AgSbF4 [P4/mmm] by PBEsol+D4 → electron effective mass 0.48 electron masses
2H-SnS2 [P-3m1], -0.8% biaxial strain in the (10-10) plane by CHGNet 0.3.0+D3(BJ) (machine-learned potential) (remark: without LO-TO splitting) → highest zone-center phonon 274 cm⁻¹; vs measured: unstrained SnS2 (P-3m1): highest zone-centre phonon 339 cm⁻¹ (single crystal, room-temperature far-infrared reflectivity)
Zr2P2S [I4/mmm, tetragonal] by PET-MAD-S 1.6 (machine-learned potential) → volume 30.9 Å³ per atom
ordered Mg0.4Hg0.6Te [I-4m2, tetragonal] by SevenNet-l3i5 (machine-learned potential) → elastic constant C44 16.81 GPa, Poisson's ratio (Hill average) 0.345, longitudinal speed of sound in a polycrystal 2.892 km/s, transverse speed of sound in a polycrystal 1.408 km/s, elastic Debye temperature 142.4 K
Ti2RuNiAl2 [P-6m2] by LDA → formation energy -0.52 eV per atom
MnIr2Al3 [P4/mmm, tetragonal] by GGA-PBEsol → volume 13.0 Å³ per atom
CaMg2Au2 [I4/mmm, tetragonal] by GGA-PBEsol → density of states within about 0.2 eV of the Fermi level 0.446 states/eV per atom, shear modulus (Hill average) 18.93 GPa, Young's modulus (Hill average) 51.54 GPa, elastic constant C11 70.48 GPa, elastic constant C12 52.49 GPa, elastic constant C13 52.31 GPa
HfNbAl4 [F-43m, cubic] by SCAN → formation energy -0.40 eV per atom
Ca2Si [Fm-3m, cubic] by r²SCAN → volume 30.7 Å³ per atom
TiCuAl [Imma] by LDA → magnetic moment 0.24 μB per atom
Ni3O8 [R-3, rhombohedral] by HSE (remark: not the ground state) → formation energy -0.54 eV per atom
Ba2SrNa [P4mm] by GGA-PBEsol (remark: doubtful) → phonon-limited resistivity at 300 K 79.7 μΩ cm
Tl2PbBr2I2 [C2/m, monoclinic] by r²SCAN → highest zone-centre vibration of the computed cell 120.3 cm⁻¹
K2LiBi [Cmcm, orthorhombic] by HISS → volume 37.6 Å³ per atom
BaMg2PAs [P3m1, trigonal] by r²SCAN (remark: without LO-TO splitting) → highest zone-center phonon 304 cm⁻¹
AgGa3 [P4/mmm] by PET-OMat-S (machine-learned potential) → elastic constant C11 56.76 GPa, elastic constant C12 61.49 GPa, elastic constant C13 41.46 GPa, elastic constant C33 63.68 GPa, elastic constant C44 -7.23 GPa